| formula | space group | case | functional | remark | result | experimental value |
|---|---|---|---|---|---|---|
| rhombohedral YInSSe2 | R3m | ultrathin sheet, 1 ML | PBE+D3(BJ) | doubtful | E_vac − E_CBM 5.28 eV | - |
| trigonal AgAl | P-3m1 | (10-10)-oriented surface, 5.1 Å slab | WC | doubtful | mean density of states in a window of roughly ±0.2 eV centred on EF 0.377 states/eV per atom | - |
| alpha-cristobalite silica | - | (100)-oriented surface, 5.0 Å slab | GGA-PBE | - | calculated direct band gap 5.822 eV | bulk SiO2 (P42/mnm): optical gap = 8.75 eV (single crystal, 290 K, optical absorption threshold) |
| rhombohedral Pt2STe | R3m | ultrathin sheet, layer count 2 | PBE+D3(BJ) | - | mean density of states in a window of roughly ±0.2 eV centred on EF 0.523 states/eV per atom | - |
| half-Heusler HfNiSn | F-43m | Al substituting for Sn, 1 in 8 | PET-OMat-S (machine-learned potential) | - | substitution energy 0.33 eV | - |
| tetragonal YSc2InN4 | I-4m2 | (100)-oriented surface, 11.5 Å slab | LDA | doubtful: it includes the strain energy of another functional's geometry | surface energy per unit area 1.28 J/m² | - |
| monoclinic Lu2GeSiO7 | Cm | - | GGA-PBE | doubtful: it includes the strain energy of another functional's geometry | E_form -2.82 eV per atom | - |
| In2AlPAs2 | Cm | (010) surface, 6.2 Å film | PBE+D3(BJ) | doubtful: it includes the strain energy of another functional's geometry | surface energy per unit area 0.84 J/m² | - |
| rhombohedral FeCoSi4 | R-3m | (11-20)-oriented surface, 3.8 Å slab | PET-OMat-S (machine-learned potential) | - | surface energy per unit area 1.55 J/m² | - |
| cubic MnCo3 | Pm-3m | (111)-oriented surface, 5.9 Å slab | optB86b-vdW | doubtful | electron work function 5.31 eV | - |
| orthorhombic Si2CGe | Pmn2_1 | (100)-oriented surface, 10.1 Å slab | LDA | - | calculated VBM–CBM gap 0.28 eV | - |
| rhombohedral LaNi2Si | R-3m | (11-20)-oriented surface, 4.0 Å slab | PET-MAD-S 1.6 (machine-learned potential) | - | surface energy per unit area 1.56 J/m² | - |
| tetragonal indium bismuthide | P4/nmm | - | AM05 | - | calculated VBM–CBM gap 0.00 eV | - |
| orthorhombic platinum monogermanide | - | (001)-oriented surface, 12.1 Å slab | AM05 | - | electron work function 4.48 eV | - |
| HfZrN2 | I41/amd | neutral Zr-on-Hf antisite, 32-atom cell | GGA-PBE | - | average displacement of first-nearest-neighbor atoms away from the defect site 0.036 angstrom; greatest distance moved by any host atom 0.038 angstrom | - |
| cubic AlB3P4 | P-43m | - | GGA-PBEsol | - | E_form -0.21 eV per atom | - |